Simulation summary

DFT-PBEsol run on rhombohedral Rb₃AlGa₂Bi₃H₃ (R3) finished: bulk modulus = 23 GPa
OFR2 run on hexagonal Ti₆GaSi (P-6m2) (remark: doubtful: it includes the strain energy of another functional's geometry) finished: energy of formation = -0.40 eV/atom
r2SCANh run on orthorhombic In₃GaP₄ (Amm2), in the In₃GaAs₄ lattice finished: calculated band gap = 0.92 eV; vs expt.: In0.75Ga0.25P (P63mc): band gap = 1.6 eV (nanostructure, 10 K, photoluminescence assigned to band-to-band emission)
vdW-DF-C09 run on monoclinic Mg₂CdZnSe₂S₂ (Cm) (remark: doubtful) finished: hole mass (harmonic mean over directions) = 0.532 m_e
DFT-r2SCAN run on orthorhombic InB₄N₅ (Imm2) finished: mean electron mass = 0.51 m_e
DFT-PBEsol run on triclinic InPS₃Se (P1), +3% strain applied along the [001] axis finished: energy relative to the unstrained cell = 2.033 meV/atom, uniaxial stress, positive in tension = 0.867 GPa
PET-OMAD-S (machine-learned potential) run on orthorhombic Al₄P₂AsSb (Amm2), +1.5% biaxial strain parallel to (001) finished: energy relative to the unstrained cell = 3.141 meV/atom, mean in-plane stress, positive in tension = 1.442 GPa
M08-HX run on orthorhombic GaAl₅Sb₆ (C222) finished: calculated band gap = 3.38 eV